First-principles data

With WC, we obtain for simple cubic Si a density of states N(E) averaged over approximately E_F ± 0.2 eV of 0.424 states/eV per atom.
Calculations on C7H7ClO4 [P-1] with HSE06+D3(BJ) yield an atomic volume of 10 Å^3/atom. Experimentally, it has a volume of 10.36 Å³/atom (120 K, diffraction).
Calculations on monoclinic O4 Sc1 Ta1 [#4] with LAK (remark: doubtful) yield an average electron effective mass of 2.89 m_e.
With HSE06, we obtain for rhombohedral As1 Cs1 Na2 [#166] a calculated band gap of 0.6 eV.
Calculations on rhombohedral Cu2 Mo2 Nb3 [#160] with r²SCAN yield a lattice parameter a of 2.781 Å, a lattice constant c of 50.04 Å, a mass density of 8.887 g/cm3, a nearest-neighbor distance averaged over all atoms of 2.705 Å, a shortest bond length from Cu to its first coordination sphere of 2.517 Å and a maximum first-shell bond length around copper of 2.781 Å.
With SevenNet-l3i5 (machine-learned potential), we obtain for tetragonal Ga2 Ir1 Mn2 Ni3 [#115] (remark: without LO-TO splitting) an ω_max(Γ) of 238 cm⁻¹.
With r²SCAN+rVV10, we obtain for trigonal Mo1 Se1 Te1 [#156] (on the lattice of MnSeTe) a nearest-neighbor distance averaged over all atoms of 2.641 Å and a ⟨d⟩ from the Mo site to its 6 NNs of 2.672 Å.
Calculations on triclinic Cs1 Ge1 S5 Ta1 [#2] (+3.6% biaxial strain in the (001) plane) with r²SCAN yield a maximum first-shell bond length around tantalum of 2.688 Å and a lattice strain Δd/d_0 of the (001) planes of -2.591 %.
Calculations on orthorhombic Fe1 Mn2 Pb3 [#65] with r²SCAN yield a density of states N(E) averaged over approximately E_F ± 0.2 eV of 0.435 states/eV per atom, a near-E_F spin polarization of -2.03 % and a maximum site-projected spin moment of 3.919 μ_B.
Calculations on trigonal C6 Mo2 Si3 V1 [#156] (+1% uniaxial strain along [1-100]) with HSE06 yield a density of states N(E) averaged over approximately E_F ± 0.4 eV of 0.203 states/eV per atom.
Calculations on Ag2InBi3 [Amm2] (+1% biaxial strain in the (001) plane) with r²SCAN yield a density of states N(E) averaged over approximately E_F ± 0.2 eV of 0.398 states/eV per atom.
With HSE06, we obtain for orthorhombic Pb1 S1 [#63] a calculated band gap of 1.6 eV. As measured, Pb1 S1 (phase not stated) has a band gap of 0.41 eV (bulk value).
Calculations on monoclinic C6H2F4O2 [#14] (+3% biaxial strain in the (010) plane, other dimensions held) with rVV10 yield a lowest zone-center optical phonon frequency (negative if imaginary) of 41.29 cm⁻¹.
Calculations on hexagonal Fe3 Ni2 Y1 [#191] with RPA@PBEsol (remark: doubtful: it includes the strain energy of another functional's geometry) yield a heat of formation of -0.1 eV per atom.
Calculations on trigonal C6 Si3 Ti2 V1 [#156] with MGGAC yield a density of states N(E) averaged over approximately E_F ± 0.4 eV of 0.263 states/eV per atom.
Calculations on monoclinic ordered In0.5Ga0.5Cl3 [#5] with r²SCAN+D3(BJ) yield a calculated lowest direct band-gap energy E_dir of 4.341 eV.
With HSE06+D3(BJ), we obtain for monoclinic Li1 P2 S6 V1 [#13] (remark: not the ground state) a magnetic moment per atom of 0.2 Bohr magnetons per atom.
Calculations on triclinic Co2 Pd1 Se4 [#2] (C2/m order) with SOGGA yield a density of states N(E) averaged over approximately E_F ± 0.4 eV of 0.686 states/eV per atom.
Calculations on tetragonal Fe4 Mn1 Ni1 Pd2 [#123] (+1.2% uniaxial strain along [100]) with PBEsol yield a calculated band gap of 0.0 eV.
Calculations on K2TiN2 [P-3m1] with PET-OMat-S (machine-learned potential) yield an atomic volume of 19 Å^3/atom.
Calculations on FePtZnCu [I-4m2] with MACE-MPA-0 (machine-learned potential) yield an arithmetic mean of the Voigt and Reuss shear moduli of 51.90 GPa, an aggregate Young's modulus Y (VRH) of 140.9 GPa, a single-crystal elastic constant C11 of 209.0 GPa, a single-crystal elastic constant C12 of 151.3 GPa, a single-crystal elastic constant C13 of 143.0 GPa and a single-crystal elastic constant C33 of 195.3 GPa.
Calculations on MnFe3Pd3Ni [Pmm2] (+2.4% biaxial strain in the (001) plane, other dimensions held) with r²SCAN yield a near-E_F spin polarization of -58.07 %, a maximum site-projected spin moment of 3.958 μ_B, a strain energy per atom of 17.88 meV per atom and a direction-averaged in-plane stress σ_ip (positive for tension) of 8.286 GPa.
With r²SCAN, we obtain for Pt4Ni [I4/mmm] a heat of formation of -0.1 eV per atom.
With r²SCAN, we obtain for trigonal Ag3 Ba2 Ni1 Si2 [#156] (on the lattice of Ba2NiCu3Si2) a nearest-neighbor distance averaged over all atoms of 2.648 Å and a ⟨d⟩ from the Ag site to its 6 NNs of 2.597 Å.